Cu5MgS5Se (P3m1, No. 156) by DFT (r2SCAN) => lattice parameter along the a axis 3.737 Å, c-axis length 18.34 Å, density ρ 4.350 g/cm³, mean nearest-neighbour distance 2.265 Å, smallest first-neighbour distance of magnesium 2.371 Å, longest Mg–X distance (X = first-shell neighbor) 2.448 Å
beta-InSe, pressurized to 0.5 GPa by HSE06+D3 => lattice parameter along the a axis 4.010 Å, c-axis length 16.95 Å, density ρ 5.452 g/cm³, mean nearest-neighbour distance 2.633 Å, smallest first-neighbour distance of selenium 2.633 Å, longest Se–X distance (X = first-shell neighbor) 2.633 Å [observed: InSe (P63/mmc) at ambient pressure: a = 4, c = 16.62 Å (powder, X-ray diffraction); InSe (hexagonal, P63/mmc) at ambient pressure: density 5.55 g/cm³]
GaZn2Y3 (P-3m1, No. 164) by DFT (r2SCAN) => lattice parameter along the a axis 5.042 Å, c-axis length 6.184 Å, density ρ 5.698 g/cm³, mean nearest-neighbour distance 3.029 Å, smallest first-neighbour distance of yttrium 3.008 Å, longest Y–X distance (X = first-shell neighbor) 3.573 Å
Al2InNAs2 (P3m1, No. 156) by DFT (r2SCAN) => lattice parameter along the a axis 3.799 Å, c-axis length 19.23 Å, density ρ 4.597 g/cm³, mean nearest-neighbour distance 2.260 Å
Ga5In3Sb5As3 (Pmm2, No. 25), +0.5% (100) biaxial strain by DFT (r2SCAN) => lattice parameter along the a axis 4.310 Å, b 4.357 Å, c-axis length 24.68 Å, density ρ 5.471 g/cm³, mean nearest-neighbour distance 2.628 Å, smallest first-neighbour distance of gallium 2.538 Å
NbHf3O8 (Cmmm, No. 65), uniaxial strain ∥ [010]: +1.5% by DFT (r2SCAN) => lattice parameter along the a axis 7.132 Å, b 10.21 Å, c-axis length 3.545 Å, density ρ 9.726 g/cm³, mean nearest-neighbour distance 2.183 Å, smallest first-neighbour distance of niobium 2.176 Å
Al2NiMn2B2 (Cmmm, No. 65) by DFT (PBEsol) => lattice parameter along the a axis 2.834 Å, b 17.07 Å, c-axis length 2.805 Å, density ρ 5.976 g/cm³, mean nearest-neighbour distance 2.107 Å
P2O3 (P21/m, No. 11) by r2SCAN+D3(BJ) => lattice parameter along the a axis 6.170 Å, b 7.673 Å, c-axis length 6.578 Å, density ρ 2.490 g/cm³, mean nearest-neighbour distance 1.642 Å, conventional unit-cell parameter β 109.7 ° [observed: a = 6.43, b = 7.887, c = 6.812 Å (X-ray diffraction, on the paper's own axes), density 2.13 g/cm³ (monoclinic)]
Al3Cu2 (P-3m1, No. 164), uniaxial strain ∥ [1-100]: +1.6% by DFT (r2SCAN) => lattice parameter along the a axis 4.140 Å, c-axis length 4.984 Å, density ρ 4.726 g/cm³, mean nearest-neighbour distance 2.456 Å, smallest first-neighbour distance of aluminum 2.444 Å, longest Al–X distance (X = first-shell neighbor) 3.005 Å [observed: unstrained Al3Cu2 (P-3m1): a = 4.106, c = 5.094 Å (powder)]
TiNbMo14 (Cmmm), +3% uniaxial strain along [001] by DFT (r2SCAN) => lattice parameter along the a axis 6.299 Å, b 8.837 Å, c-axis length 9.196 Å, density ρ 9.630 g/cm³, mean nearest-neighbour distance 2.708 Å, smallest first-neighbour distance of titanium 2.713 Å
Ag2GeSSe2 (Cmc21, No. 36) by hybrid DFT (HSE06) => lattice parameter along the a axis 12.45 Å, b 7.244 Å, c-axis length 6.575 Å, density ρ 5.356 g/cm³, mean nearest-neighbour distance 2.397 Å, smallest first-neighbour distance of silver 2.588 Å
Sn5SSe3Te (R3m, No. 160), pressurized to 4 GPa by DFT (PBEsol) => lattice parameter along the a axis 4.146 Å, c-axis length 50.35 Å, density ρ 6.580 g/cm³, mean nearest-neighbour distance 2.902 Å, smallest first-neighbour distance of selenium 2.912 Å, longest Se–X distance (X = first-shell neighbor) 2.919 Å